{"compound": "tetragonal KMn₄Sn₂", "space_group": "#140", "method": "GGA-PBE", "atomic volume [Å³ per atom]": 20.0}
{"compound": "tetragonal NaBiZr₂O₆", "space_group": "#99", "method": "r²SCAN", "atomic volume [Å³ per atom]": 14.4}
{"compound": "orthorhombic NbTaSi₂", "space_group": "#71", "method": "GGA-PBEsol", "atomic volume [Å³ per atom]": 15.4}
{"compound": "trigonal MgZn₃O₄", "space_group": "#156", "system": "under biaxial strain of -0.75% in the (101̄0) plane", "method": "rigid-ion Morse (force field)", "atomic volume [Å³ per atom]": 11.7}
{"compound": "tetragonal GdV₂Ge₂", "space_group": "#139", "method": "PET-OMat-S (machine-learned potential)", "atomic volume [Å³ per atom]": 17.7}
{"compound": "Sr2TiRuO6", "space_group": "I4/m", "method": "GGA-PBEsol", "atomic volume [Å³ per atom]": 11.8}
{"compound": "orthorhombic Ta₂C", "space_group": "#60", "measured": "Ta2C (P-3m1): volume = 13.77 Å³/atom (293 K, diffraction)", "method": "WC", "atomic volume [Å³ per atom]": 13.6}
{"compound": "tetragonal BaClBr", "space_group": "#129", "method": "GGA-PBE", "atomic volume [Å³ per atom]": 33.1}
{"compound": "tetragonal ScLuAl₂O₆", "space_group": "#123", "method": "GGA-PBE", "atomic volume [Å³ per atom]": 9.8}
{"compound": "tetragonal Ag₃In₄", "space_group": "#139", "system": "uniaxial strain ∥ [001]: -0.75%", "method": "r²SCAN", "atomic volume [Å³ per atom]": 21.9}
{"compound": "B2 MgAg", "space_group": "#221", "measured": "volume = 17.64 Å³/atom (diffraction)", "method": "GGA-PBEsol", "atomic volume [Å³ per atom]": 17.7}
{"compound": "orthorhombic TiGeO₄", "space_group": "#65", "method": "SCAN", "atomic volume [Å³ per atom]": 9.9}